Calculated properties

crystal	space group	case	method	remark	result	experimental value
Bi2PdMn2	P2/m, No. 10	-	r2SCAN+rVV10	-	largest atomic moment 3.98 μB; magnetisation 0.00 T; size of the spin polarisation at Fermi level 0.00 %; lead of parallel spins over the best other order -248 meV per magnetic atom	-
FeMoSr	Cmcm, No. 63	-	r²SCAN	-	magnetic moment 0.0 μB per atom	-
Y2Ba3P4	C2/m, No. 12	-	r²SCAN	-	volume 30 Å³ per atom	-
beta-BiFeO3	Pnma	-	r2SCAN+U	-	bulk modulus 181 GPa	BiFeO3 (R3c): bulk modulus = 100 GPa (powder, synchrotron XRD in a diamond anvil cell at room temperature)
ScPdZnF7	P-1, No. 2	-	r²SCAN	-	largest atomic moment 1.40 μB; magnetisation 0.00 T; lead of parallel spins over the best other order -27 meV per magnetic atom	-
AgPtPd2Ni2(001) slab	P4/mmm, No. 123	-	r²SCAN	-	surface energy 1.3 J/m²	-
YLi	P-3, No. 147	-	r²SCAN	-	formation energy 0.0 eV per atom	-
Fe5B3(101) slab	I4/mcm, No. 140	-	r²SCAN	-	work function 4.6 eV	-
CoMg2	Fm-3m, No. 225	-	r²SCAN	-	volume 21 Å³ per atom	-
Ni14Mn3Fe6Si7O40	Cm	-	r²SCAN	-	largest atomic moment 3.92 μB; magnetisation 0.72 T; lead of parallel spins over the best other order -107 meV per magnetic atom	-
TiIn6CdNa8S16	P2/m, No. 10	-	HSE06	-	theoretical band gap 1.6 eV	-
AgLaSb2O5	P422, No. 89	-	r2SCAN+rVV10	-	formation energy -1.8 eV per atom	-
Fe4Nb4Ge3Si4	I4/mmm, No. 139	-	r²SCAN	-	formation energy -0.4 eV per atom	-
Cu2WBa	P-3m1, No. 164	-	r²SCAN	-	volume 24 Å³ per atom	-
N2S3Cl	Pbca, No. 61	-	HSE06+D3	-	volume 19 Å³ per atom	volume = 19.44 Å³/atom (diffraction)
Be3N2	P-3m1	-	r²SCAN	-	formation energy -1.0 eV per atom	Be3N2 (Ia-3): formation enthalpy = -135.7 kcal/mol (298 K)
Ti4PtN3	P63/mmc, No. 194	-	r²SCAN	-	shear modulus 132.2 GPa; Young's modulus 339 GPa	-
TmLiO2	I41/amd, No. 141	-	r²SCAN	4f moments left out	magnetic moment 0.0 μB per atom	-
CrNi2Ir	P42/mmc	-	r²SCAN	-	formation energy -0.1 eV per atom	-
Mn2SiO5(001) slab	I41/a, No. 88	-	r²SCAN	-	ionization energy 7.1 eV	-
Ge4Mo2O9	Pbam	-	r2SCAN+U	-	density 5.03 g/cm³	-
ordered Ba0.5Ca0.5Cl2F8	I-4, No. 82	-	r2SCAN+rVV10	-	shear modulus 11 GPa; Young's modulus 29 GPa	-
GeRu2O7	P21/m, No. 11	-	r2SCAN+rVV10	-	formation energy -1.3 eV per atom	-
NiB2O4	C2/c, No. 15	double counting: following, bands: pbesol, kelvin: 600	PBEsol+DMFT at 600 K	-	magnetic ions' share of the states at the poorer edge of the gap by DMFT, taken as 0 if there is no gap or a wide band sets it 65 %	-